Calculated properties

Calculations on tetragonal Ba2Zr2N5 (space group P4/mmm) with SG4 yield a mean atomic volume of 17.1 Å^3/atom.
With PBEsol+SOC, we obtain for ZnPo (space group Fm-3m) a mean atomic volume of 25.5 Å^3/atom. Experimentally, ZnPo (F-43m) has a volume of 31.39 Å³/atom (diffraction).
With PBEsol, we obtain for rhombohedral AlZn2SbO6 (space group R3) a mean atomic volume of 10.1 Å^3/atom.
Calculations on CO2 (space group Pbcn) (at 4.5 GPa) with r²SCAN+rVV10 yield a mean atomic volume of 11.0 Å^3/atom. In the lab, CO2 (Pa-3) at ambient pressure shows a volume of 14.82 Å³/atom (150 K, diffraction).
With r²SCAN+D3(BJ), we obtain for C16H11N3 (space group P-1) (at 4 GPa) (remark: doubtful: the cell isn't fully relaxed) a mean atomic volume of 8.0 Å^3/atom. Experiment gives C16H11N3 (P-1) at ambient pressure a volume of 9.89 Å³/atom (293 K, diffraction).
Calculations on KSbF6 (space group Fm-3m) (+1% uniaxial strain along [001]) with PBEsol yield a mean atomic volume of 23.4 Å^3/atom.
With PBEsol, we obtain for orthorhombic TaNb2MoW12 (space group Fmmm) (P = 8 GPa) a mean atomic volume of 15.5 Å^3/atom.
With SCAN+rVV10, we obtain for rhombohedral ordered Mg0.2Cd0.8S0.6Se0.4 (space group R3m) a mean atomic volume of 25.8 Å^3/atom.
With PBEsol, we obtain for Ba8InN4 (space group R-3m) a mean atomic volume of 34.2 Å^3/atom.
Calculations on orthorhombic PbGe2Si5 (space group Pmm2) (P = 2 GPa) with GFN1-xTB (tight binding) yield a mean atomic volume of 24.0 Å^3/atom.
Calculations on orthorhombic ordered Ni2Si0.5Ge0.5 (space group Pmn21) with r²SCAN+rVV10 yield a mean atomic volume of 11.0 Å^3/atom.
Calculations on trigonal Sr3TiAl2O9 (space group P-3m1) (+3% strain applied along the [0001] axis) with r2SCAN yield a mean atomic volume of 11.5 Å^3/atom.
Calculations on tetragonal TiNi2Pt (space group P4/mmm) with PBEsol yield a mean atomic volume of 12.5 Å^3/atom.
With PBEsol, we obtain for tetragonal ordered Al2Sn0.5Si0.5Te (space group I-4) ((001) biaxial strain, ε = +2%) a mean atomic volume of 28.6 Å^3/atom.
With r2SCAN, we obtain for B2 lead selenide (P = 6 GPa) a mean atomic volume of 24.4 Å^3/atom. In experiments on PbSe (Fm-3m) at ambient pressure, the volume is 28.67 Å³/atom (298 K, diffraction).
With r2SCAN, we obtain for tetragonal CoNiIn12 (space group I4/mmm) ((110) biaxial strain, ε = +0.75%) a mean atomic volume of 23.4 Å^3/atom.